PBEsol predicts that 8H-zinc(II) sulfide ((0001) biaxial strain, ε = +2%) has an a of 3.863 Å, a lattice parameter c of 24.46 Å, a density of 4.094 g/cm³, an average distance from each atom to its closest neighbor of 2.328 Å, a minimum distance from S to its nearest neighbors of 2.326 Å and a longest S bond length in the first coordination shell of 2.348 Å. In experiments on unstrained ZnS (8H, P63mc), a = 3.82, c = 24.96 Å. In experiments on unstrained ZnS (wurtzite, P63mc), the density is 4 g/cm³. PBE+D3(BJ) gives TaVO5 (P21/m) ((001) biaxial strain, ε = +1.2%) an a of 6.554 Å, a lattice parameter b of 3.799 Å, a lattice parameter c of 6.913 Å, a density of 6.018 g/cm³, an average distance from each atom to its closest neighbor of 1.798 Å and a minimum distance from O to its nearest neighbors of 1.584 Å. PBE+U predicts that CaInCrF6 (P321) has an a of 9.856 Å and a lattice parameter c of 5.333 Å. PBEsol gives CrSb2 (chromium diantimonide) (Pnn2) (-3.6% axial strain in the [010] direction) an a of 6.044 Å, a lattice parameter b of 6.556 Å, a lattice parameter c of 3.257 Å, a density of 7.606 g/cm³, an average distance from each atom to its closest neighbor of 2.641 Å and a minimum distance from Cr to its nearest neighbors of 2.641 Å. In experiments on unstrained CrSb2 (loellingite, Pnnm), the density is 7.25 g/cm³ (80 K). PBE gives Fe2Co4InSi (R-3m) an a of 4.083 Å, a lattice parameter c of 20.38 Å, a density of 8.301 g/cm³ and an average distance from each atom to its closest neighbor of 2.393 Å. PBEsol gives Ti2CN (Pmmn) (-0.8% axial strain in the [100] direction) an a of 2.980 Å, a lattice parameter b of 4.250 Å, a lattice parameter c of 6.035 Å, a density of 5.291 g/cm³, an average distance from each atom to its closest neighbor of 2.111 Å and a minimum distance from N to its nearest neighbors of 2.123 Å. r2SCAN+D3(BJ) gives ReSTe (R3m) ((0001) biaxial strain, ε = +1%) an a of 3.312 Å, a lattice parameter c of 19.73 Å, a density of 9.196 g/cm³, an average distance from each atom to its closest neighbor of 2.495 Å, a minimum distance from Re to its nearest neighbors of 2.363 Å and a longest Re bond length in the first coordination shell of 2.363 Å. PBEsol predicts that Li8PbO6 (octalithium plumbate) (R-3) has an a of 5.535 Å, a lattice parameter c of 15.64 Å, a density of 4.305 g/cm³, an average distance from each atom to its closest neighbor of 1.930 Å, a minimum distance from Li to its nearest neighbors of 1.876 Å and a longest Li bond length in the first coordination shell of 2.122 Å. Experiment gives it a = 5.543, c = 15.63 Å (diffraction). PBEsol gives Li2SnWO6 (P4/m) an a of 5.375 Å, a lattice parameter c of 3.889 Å, a density of 6.094 g/cm³, an average distance from each atom to its closest neighbor of 2.002 Å, a minimum distance from W to its nearest neighbors of 1.894 Å and a longest W bond length in the first coordination shell of 1.945 Å. PBEsol gives ordered K0.5Li0.5TaO3 (R32) an a of 5.491 Å, a lattice parameter c of 13.75 Å, a density of 6.994 g/cm³ and an average distance from each atom to its closest neighbor of 2.072 Å. r2SCAN gives ordered Ca0.5Sr0.5TiO3 (P4/mmm) (at a pressure of 3 GPa) an a of 3.867 Å, a lattice parameter c of 7.730 Å, a density of 4.589 g/cm³, an average distance from each atom to its closest neighbor of 2.085 Å, a minimum distance from O to its nearest neighbors of 1.909 Å and a longest O bond length in the first coordination shell of 1.956 Å. PBE gives Ga5AlAs6 (Cm) ((001) biaxial strain, ε = -1.5%) an a of 6.951 Å, a lattice parameter b of 12.04 Å, a lattice parameter c of 7.089 Å, a density of 4.887 g/cm³, an average distance from each atom to its closest neighbor of 2.468 Å and a minimum distance from Al to its nearest neighbors of 2.459 Å.